DFT results

Within Stillinger-Weber (force field), Cd3S4Se3Zn4 [R3m, #160] is found to have a C44 of 33.51 GPa.

Within LDA, ordered InTe0.5Se0.5 [R3m, #160] (remark: doubtful) is found to have a C44 of 9.83 GPa and a Poisson's ratio (Hill) of 0.282.

Within PET-OMat-S (machine-learned potential), Co6LaSn4Y [P6/mmm, #191] is found to have a C44 of 66.21 GPa, a Poisson's ratio (Hill) of 0.254, a polycrystalline P-wave velocity of 5.038 km s⁻¹, an aggregate shear-wave velocity VS of 2.894 km s⁻¹ and a ΘD (elastic) of 366.1 K.

Na2MgZn [P63/mmc] was studied in PET-MAD-S 1.6 (machine-learned potential), where its C44 equals 9.44 GPa.

W5Mo3 [R32] was studied in EAM (force field), where its C44 equals 147.5 GPa, its Poisson's ratio (Hill) equals 0.302, its polycrystalline P-wave velocity equals 5.457 km s⁻¹, its aggregate shear-wave velocity VS equals 2.905 km s⁻¹ and its ΘD (elastic) equals 378.7 K.

Within PBE, rock-salt CZr [Fm-3m, #225] is found to have a C44 of 152.9 GPa, a Poisson's ratio (Hill) of 0.206, a polycrystalline P-wave velocity of 8.183 km s⁻¹, an aggregate shear-wave velocity VS of 4.977 km s⁻¹ and a ΘD (elastic) of 695.4 K. Experiment gives it a C44 of 159.3 GPa (single crystal, 298 K, carbon-deficient, ZrC0.89 to ZrC0.94), a Poisson's ratio of 0.196 (cubic, polycrystal, 293 K), a longitudinal speed of sound of 8.24 km/s (298 K) and a Debye temperature of 690 K (NaCl type, from elastic constants).

Within PBE, Rh [Fm-3m, #225] is found to have a C44 of 189.9 GPa. As measured, Rh (Fm-3m) has a C44 of 184 GPa (fcc, 300 K).

BaFSbZn [P4/nmm, #129] was studied in PET-MAD-S 1.6+D3(BJ) (machine-learned potential), where its C44 equals 30.44 GPa, its Poisson's ratio (Hill) equals 0.267, its polycrystalline P-wave velocity equals 3.669 km s⁻¹, its aggregate shear-wave velocity VS equals 2.070 km s⁻¹ and its ΘD (elastic) equals 239.0 K.

Co9MoTaTi [P4mm, #99] was studied in EAM (force field), where its C44 equals 102.0 GPa.

Within PBEsol, InGaSe3 [P63/mmc] (remark: doubtful) is found to have a C44 of 27.05 GPa, a Poisson's ratio (Hill) of 0.379, a polycrystalline P-wave velocity of 3.863 km s⁻¹, an aggregate shear-wave velocity VS of 1.704 km s⁻¹ and a ΘD (elastic) of 197.0 K.

Within PBE, Ag2AlMg [Fm-3m, #225] is found to have a C44 of 55.38 GPa and a Poisson's ratio (Hill) of 0.335.

Hf2PbS6W2 [P4/mmm, #123] was studied in PET-OMAD-S (machine-learned potential), where its C44 equals 46.57 GPa.

ordered Mg0.5Hg0.5O [P3m1, #156] was studied in PET-OMat-S (machine-learned potential), where its C44 equals 25.57 GPa.

Within SevenNet-l3i5 (machine-learned potential), AlNbO6Pb2 [P4/mmm, #123] is found to have a C44 of 91.36 GPa, a Poisson's ratio (Hill) of 0.268, a polycrystalline P-wave velocity of 5.891 km s⁻¹, an aggregate shear-wave velocity VS of 3.316 km s⁻¹ and a ΘD (elastic) of 470.9 K.

fcc Ir was studied in WC, where its C44 equals 277.4 GPa, its Poisson's ratio (Hill) equals 0.240, its polycrystalline P-wave velocity equals 5.577 km s⁻¹, its aggregate shear-wave velocity VS equals 3.263 km s⁻¹ and its ΘD (elastic) equals 444.9 K. Measurements on it find a C44 of 270 GPa (0 K), a Poisson's ratio of 0.26 (fcc, 293 K), a longitudinal speed of sound of 5380 m/s (fcc, 293 K), a transverse speed of sound of 3050 m/s (fcc) and a Debye temperature of 420 K (cubic).

Within SevenNet-0 (machine-learned potential), Mg2SnGeO6 [R3] is found to have a C44 of 60.03 GPa, a Poisson's ratio (Hill) of 0.293, a polycrystalline P-wave velocity of 6.913 km s⁻¹, an aggregate shear-wave velocity VS of 3.741 km s⁻¹ and a ΘD (elastic) of 560.6 K.

Within PET-MAD-S 1.6 (machine-learned potential), wurtzite BeSe [P6_3mc, #186] is found to have a C44 of 43.80 GPa.

Within MACE-MPA-0 (machine-learned potential), TiAl3O6 [R3] is found to have a C44 of 99.53 GPa.

AlCHfW [R3m, #160] was studied in MACE-MPA-0 (machine-learned potential), where its C44 equals 61.92 GPa, its Poisson's ratio (Hill) equals 0.318, its polycrystalline P-wave velocity equals 5.076 km s⁻¹, its aggregate shear-wave velocity VS equals 2.622 km s⁻¹ and its ΘD (elastic) equals 354.2 K.

TaWC2 [P4/mmm] was studied in PET-OMat-S (machine-learned potential), where its C44 equals 125.8 GPa, its Poisson's ratio (Hill) equals 0.289, its polycrystalline P-wave velocity equals 6.151 km s⁻¹, its aggregate shear-wave velocity VS equals 3.348 km s⁻¹ and its ΘD (elastic) equals 502.1 K.

OPb [P4/nmm, #129] was studied in rVV10, where its C44 equals 17.44 GPa.

Within MACE-MPA-0 (machine-learned potential), AlInO3 [R3c, #161] is found to have a C44 of 84.45 GPa, a Poisson's ratio (Hill) of 0.269, a polycrystalline P-wave velocity of 6.956 km s⁻¹, an aggregate shear-wave velocity VS of 3.909 km s⁻¹ and a ΘD (elastic) of 590.4 K.

AlCInO [P6_3mc, #186] was studied in MACE-MPA-0 (machine-learned potential), where its C44 equals 44.79 GPa, its Poisson's ratio (Hill) equals 0.320, its polycrystalline P-wave velocity equals 6.795 km s⁻¹, its aggregate shear-wave velocity VS equals 3.496 km s⁻¹ and its ΘD (elastic) equals 495.3 K.

Within PET-OMat-S (machine-learned potential), HfMoN2 [P-3m1, #164] is found to have a C44 of 191.7 GPa, a Poisson's ratio (Hill) of 0.262, a polycrystalline P-wave velocity of 6.500 km s⁻¹, an aggregate shear-wave velocity VS of 3.693 km s⁻¹ and a ΘD (elastic) of 549.0 K.

Within PET-OMat-S (machine-learned potential), GeNi3Pd3Si2 [P-6, #174] is found to have a C44 of 87.69 GPa.

Within r2SCAN, cubic Br3CsPb is found to have a C44 of 4.86 GPa, a Poisson's ratio (Hill) of 0.309, a polycrystalline P-wave velocity of 2.696 km s⁻¹, an aggregate shear-wave velocity VS of 1.417 km s⁻¹ and a ΘD (elastic) of 136.0 K. In the lab, it shows a C44 of 2.45 GPa (at 420 K, by inelastic neutron scattering, on a single crystal).

LiMgPdSn [F-43m, #216] was studied in vdW-DF-cx, where its C44 equals 63.96 GPa, its Poisson's ratio (Hill) equals 0.281, its polycrystalline P-wave velocity equals 4.512 km s⁻¹, its aggregate shear-wave velocity VS equals 2.490 km s⁻¹ and its ΘD (elastic) equals 320.3 K.

Co8TaTi2W [R3m, #160] was studied in EAM (force field), where its C44 equals 66.93 GPa.

Within PBE, Fe [Fm-3m, #225] (remark: doubtful) is found to have a C44 of 248.4 GPa, a Poisson's ratio (Hill) of 0.241, a polycrystalline P-wave velocity of 7.589 km s⁻¹, an aggregate shear-wave velocity VS of 4.433 km s⁻¹ and a ΘD (elastic) of 674.0 K. In the lab, Fe (Im-3m) shows a longitudinal speed of sound of 5940 m/s (298 K) and a transverse speed of sound of 3200 m/s. In the lab, Fe (bcc, Im-3m) shows a Poisson's ratio of 0.293. In the lab, Fe (phase not stated) shows a Debye temperature of 470 K (mostly from low-temperature calorimetry).

C2TiW3 [P6_3/mmc, #194] was studied in SevenNet-0 (machine-learned potential), where its C44 equals 21.87 GPa.

FePd [R-3m, #166] was studied in MACE-MPA-0 (machine-learned potential), where its C44 equals 54.04 GPa, its Poisson's ratio (Hill) equals 0.327, its polycrystalline P-wave velocity equals 5.103 km s⁻¹, its aggregate shear-wave velocity VS equals 2.589 km s⁻¹ and its ΘD (elastic) equals 357.7 K.

Co2NiRu [P3m1, #156] was studied in MACE-MPA-0 (machine-learned potential), where its C44 equals 84.94 GPa, its Poisson's ratio (Hill) equals 0.287, its polycrystalline P-wave velocity equals 5.964 km s⁻¹, its aggregate shear-wave velocity VS equals 3.258 km s⁻¹ and its ΘD (elastic) equals 475.1 K.